According to r2SCAN, Ba3S4Sn [Pmm2] (at 2 GPa) (remark: without LO-TO splitting) has a highest Γ-point phonon frequency of 262 cm⁻¹.
At the MACE-MPA-0+D3(BJ) (machine-learned potential) level, ordered GaTe0.5Se0.5 [R3m] (remark: without LO-TO splitting) shows a highest Γ-point phonon frequency of 264 cm⁻¹.
At the AM05 level, AuSr2 [Pnnm] shows a theoretical bandgap energy of 0.00 eV.
At the LDA level, Al2B2N5Y [Imm2] (remark: doubtful: it includes the strain energy of another functional's geometry) shows an E_f of -1.19 eV/atom.
According to PBEsol, ordered YSc0.5In0.5N2 [P4/mmm] (+3% biaxial strain in the (001) plane) has a lowest q = 0 optical phonon frequency ν_opt (minus sign if imaginary) of -247.9 cm⁻¹.
At the HSE06 level, ordered Mg0.75Hg0.25Te [P-43m] (remark: doubtful: it includes the strain energy of another functional's geometry) shows a mixing enthalpy with respect to F-43m HgTe and F-43m MgTe of 5.625 meV atom⁻¹.
According to PBEsol+DMFT, Ge2HgNiY [I-4m2] has a largest long-lived d-shell local moment in the paramagnetic state of 0.045 Bohr magnetons, a largest equal-time local magnetic moment of any d shell of 0.945 Bohr magnetons and an effective mass enhancement of 1.152.
At the HSE06 level, IO3Rb [R3m] shows a volume per atom of 19.1 Å3/atom. As measured, IO3Rb (Pm-3m) has a volume of 18.47 Å³/atom (diffraction).
At the MACE-MPA-0+D3(BJ) (machine-learned potential) level, KCoO2 [P4/nmm] (remark: not the ground state) shows a volume per atom of 14.4 Å3/atom. Experimentally, it has a volume of 14.36 Å³/atom (diffraction).
According to rVV10, MoS3TaTe [P3m1] (+2% biaxial strain in the (0001) plane) has a lowest q = 0 optical phonon frequency ν_opt (minus sign if imaginary) of 21.84 cm⁻¹.
At the PBEsol level, SrIrZn [Imma] shows a density of states within about 0.2 eV of the Fermi energy of 0.704 states/eV per atom, a modulus of rigidity (Hill average) of 36.40 GPa, a Young's modulus (Voigt–Reuss–Hill average) of 97.21 GPa, an orientationally averaged unscreened plasma frequency of 3.314 eV, a bulk resistivity × MFP, directional mean of 18.03 10⁻¹⁶ Ω m² and a Poisson's ratio (Hill) of 0.335.
At the HSEsol level, AgCuHgSiTe4 [I-4] shows a theoretical bandgap energy of 0.74 eV.
According to rev-vdW-DF2, ordered BiSBr0.5I0.25Cl0.25 [Fmm2] has a volume per atom of 32.4 Å3/atom.
At the PBEsol+D3 level, LiCaP [P63/mmc] shows a lowest q = 0 optical phonon frequency ν_opt (minus sign if imaginary) of 72.88 cm⁻¹.
According to r2SCAN, CdPbSTe [Cm] has an E_f of -0.54 eV/atom.
According to PBEsol, Mo2O6TiV [R3] (+3.6% biaxial strain in the (0001) plane, other dimensions held) (remark: doubtful: it relaxed to a cell whose proportions differ from the given one's by over 8%) has a density of states within about 0.2 eV of the Fermi energy of 0.487 states/eV per atom, a degree of spin polarisation around EF of -54.75 %, a largest local spin magnetic moment μ_spin of 1.263 Bohr magnetons, a strain-induced change in total energy of 34.25 meV atom⁻¹ and a mean biaxial stress (tension positive) of 13.77 GPa.
According to r2SCAN, IrLuSi3 [I4mm] (remark: without LO-TO splitting) has a highest Γ-point phonon frequency of 445 cm⁻¹.
At the HSE06 level, Ag2RuSc2 [I4/mmm] shows a density of states within about 0.4 eV of the Fermi energy of 0.355 states/eV per atom.
At the AM05 level, GeY [P2_1/m] shows a density of states within about 0.4 eV of the Fermi energy of 0.508 states/eV per atom.
According to r2SCAN, Au2GeHgTe4 [I-42m] (remark: without LO-TO splitting) has a highest Γ-point phonon frequency of 206 cm⁻¹.
According to HISS, Nb2CrMn [Fm-3m] (-2% uniaxial strain along [001]) has a theoretical bandgap energy of 0.00 eV.
According to r²SCAN+rVV10, STeTi [P-3m1] (-4.5% biaxial strain in the (0001) plane) has a lowest q = 0 optical phonon frequency ν_opt (minus sign if imaginary) of 32.80 cm⁻¹.
According to TASK, Ga2NP [R3m] (+1% uniaxial strain along [1-100]) has a density of states within about 0.2 eV of the Fermi energy of 0.040 states/eV per atom.
At the r2SCAN level, NbVW2 [Fm-3m] (remark: without LO-TO splitting) shows a highest Γ-point phonon frequency of 275 cm⁻¹.